DFT results

compound	space group	case	theory	result	expt.
Ba3Te2O9	P63/mmc	-	DFT-r2SCAN	cell volume per atom 15.3 Å³/atom	volume = 15.19 Å³/atom (diffraction)
NV⁻ in 3C-SiC at (+1, +1, +1)% strain, 3.55% ¹³C and 0.5% ²⁹Si	-	-	r2SCAN hyperfine tensors in a cluster-correlation expansion (single nuclei)	FID time T2* 0.856 µs	-
ZrSiO4	I41/amd	-	DFT-r2SCAN	cell volume per atom 10.9 Å³/atom	volume = 10.88 Å³/atom (diffraction)
LaAlSi	I41md	(101) surface	DFT-r2SCAN	γ_surf 1.22 J/m^2	-